Task: estimate the GFN1-xTB (tight binding) result for TiSi$_5$N$_8$ (space group I$\bar{4}$, no. 82) (remark: without LO-TO splitting).
Answer: top zone-centre optical mode 796 cm⁻¹

Q: What does LDA give for Sc$_2$BN$_3$ (space group P$\bar{3}$m1, no. 164) (remark: without LO-TO splitting)?
A: The top zone-centre optical mode is 754 cm⁻¹.

Q: What does GFN1-xTB (tight binding) give for SnGeSi$_6$ (space group P$\bar{4}$2m, no. 111) (P = 1.5 GPa) (remark: without LO-TO splitting)?
A: The top zone-centre optical mode is 460 cm⁻¹.

In the lab, NbP (non-centrosymmetric body-centred tetragonal (NbAs type), I41md) at ambient pressure shows a highest zone-centre phonon of 389.2 cm⁻¹ (single crystal, 300 K, polarized micro-Raman).
Task: estimate the optB88-vdW result for NbP (space group I41md) (at 2.5 GPa) (remark: without LO-TO splitting).
Answer: top zone-centre optical mode 390 cm⁻¹

Task: estimate the PBEsol result for Al$_2$Ga$_2$N$_3$Sb (space group Pm, no. 6) (remark: without LO-TO splitting).
Answer: top zone-centre optical mode 812 cm⁻¹

Q: What does SevenNet-l3i5 (machine-learned potential) give for rock-salt TiN (space group Fm-3m) (+1% uniaxial strain along [001]) (remark: without LO-TO splitting)?
A: The top zone-centre optical mode is 491 cm⁻¹.

Q: What does PET-MAD-S 1.6 (machine-learned potential) give for MoSi3C4 (space group P3m1) (remark: without LO-TO splitting)?
A: The top zone-centre optical mode is 838 cm⁻¹.

Task: estimate the PBEsol result for AlInPAs (space group R3m, no. 160) (+1% equibiaxial strain in (0001)) (remark: without LO-TO splitting).
Answer: top zone-centre optical mode 366 cm⁻¹